alpha-germanium telluride in R3m by r2SCAN+D4 => ΔEf -0.04 eV atom⁻¹; vs experiment: formation enthalpy -49.5 kJ/mol, or -0.2565 eV/atom (powder, 298 K)
BeLi3O3Rb in Cmmm by r²SCAN => ΔEf -2.08 eV atom⁻¹
F6FeV in P2_1/c by r2SCAN+U => ΔEf -2.91 eV atom⁻¹
Nb2NiOs5 in Cmcm by r²SCAN => ΔEf -0.12 eV atom⁻¹
PbPt2Te3 in P-3m1 by r2SCAN+rVV10 => ΔEf -0.43 eV atom⁻¹
MnClF in Pmn21 by r²SCAN => ΔEf -2.20 eV atom⁻¹
Ga2Sc in Cmmm by r²SCAN => ΔEf -0.57 eV atom⁻¹
GaLaSi in I4_1md by r²SCAN => ΔEf -0.81 eV atom⁻¹
MoO6Ra3 in R-3 by r²SCAN => ΔEf -2.66 eV atom⁻¹
CaLa3C in R-3m by r2SCAN+rVV10 => ΔEf -0.10 eV atom⁻¹
Cs2I6PbSn in P312 by HSE06 => ΔEf -1.03 eV atom⁻¹
Ag2CuO4S in I4/mmm by r2SCAN+D4 => ΔEf -0.86 eV atom⁻¹
BiCaIO2 in P2_1/m by r2SCAN+rVV10 => ΔEf -2.02 eV atom⁻¹
AsEu2I in R-3m by r2SCAN+rVV10 => ΔEf -1.68 eV atom⁻¹
CsLi2Sn2Tl2 in R-3m by r²SCAN => ΔEf -0.26 eV atom⁻¹
B4Co3OsY in Pc, without spin polarization by r²SCAN => ΔEf -0.44 eV atom⁻¹